CaGa2 [P6_3/mmc] | PET-OMat-S (machine-learned potential) | average volume per atom 22 A^3/atom
Nb | EAM (force field) | average volume per atom 18 A^3/atom [experiment: volume 18.56 Å³/atom (diffraction)]
In3Sb2P [I-4m2] | PET-OMat-S (machine-learned potential) | average volume per atom 33 A^3/atom
InGaAlSb3 [Imm2] | MACE-MPA-0 (machine-learned potential) | average volume per atom 32 A^3/atom
δ′-NbN [P6_3/mmc] | PET-OMat-S (machine-learned potential) | average volume per atom 11 A^3/atom [experiment: volume 10.55 Å³/atom (diffraction)]
Al2AsP [P-4m2] | PBEsol | average volume per atom 22 A^3/atom
CoPd [Pmmm] | PBEsol | average volume per atom 13 A^3/atom
wurtzite GaAs [P63mc] | PBE+D3(BJ) | average volume per atom 23 A^3/atom [experiment: GaAs (F-43m): volume 22.59 Å³/atom (diffraction)]
Fe3CoB4 [Imm2] | MACE-MPA-0 (machine-learned potential) | average volume per atom 8 A^3/atom
AlBN2 [P3m1] | PET-OMat-S (machine-learned potential) | average volume per atom 8 A^3/atom
Zn4Se3S [P-43m] | Stillinger-Weber (force field) | average volume per atom 22 A^3/atom
HfTi3O8 [I-42m] | PBEsol | average volume per atom 10 A^3/atom
TiNbO4 [Cmmm] | PBE | average volume per atom 11 A^3/atom
rock-salt LuS | MACE-MPA-0 (machine-learned potential) | average volume per atom 20 A^3/atom [experiment: volume 18.82 Å³/atom (diffraction)]
orthorhombic perovskite BaZrS3 | PET-OMat-S (machine-learned potential) | average volume per atom 25 A^3/atom
Li4GeS2O2 [Cmcm] | PBE | average volume per atom 14 A^3/atom
SnSi4Ge5 [Cm] | GFN1-xTB (tight binding) | average volume per atom 24 A^3/atom
WIrO4 [Cmmm] | PBEsol | average volume per atom 11 A^3/atom
hexagonal La2O2S [P-3m1] | SevenNet-l3i5+D3(BJ) (machine-learned potential) | average volume per atom 19 A^3/atom [experiment: volume 19.70 Å³/atom (diffraction)]
Cs2ScAsSe [P-6m2] | PET-OMAD-S (machine-learned potential) | average volume per atom 39 A^3/atom
YHfTi2 [Pmm2] | PBE | average volume per atom 22 A^3/atom
trigonal Te [P3_121] | PBE+D3(BJ) | average volume per atom 32 A^3/atom [experiment: volume 33.77 Å³/atom (diffraction)]
Ge4Si3C [P3m1] | PBEsol | average volume per atom 19 A^3/atom
PbSnSe2Te [R3m] | rVV10 | average volume per atom 30 A^3/atom
BiSb5Ni6 [R32] | PBE | average volume per atom 18 A^3/atom
cubic SrSnO3 [Pm-3m] | MACE-MPA-0 (machine-learned potential) | average volume per atom 14 A^3/atom [experiment: SrSnO3 (Pnma): volume 13.13 Å³/atom (diffraction)]
HfTa2TiO8 [Cmm2] | SevenNet-l3i5 (machine-learned potential) | average volume per atom 12 A^3/atom
Sc2CN [P4/mmm] | r2SCAN+D3(BJ) | average volume per atom 12 A^3/atom
Mg2Zn6S6SeTe [Cm] | PBE | average volume per atom 23 A^3/atom
Sc2GaN3 [I4/mmm] | PET-OMAD-S (machine-learned potential) | average volume per atom 11 A^3/atom
InGaSb2 [Pmn2_1] | r2SCAN+D3(BJ)-ATM | average volume per atom 31 A^3/atom
Bi4S3Te3 [C2/m] | PBE+D3(BJ) | average volume per atom 30 A^3/atom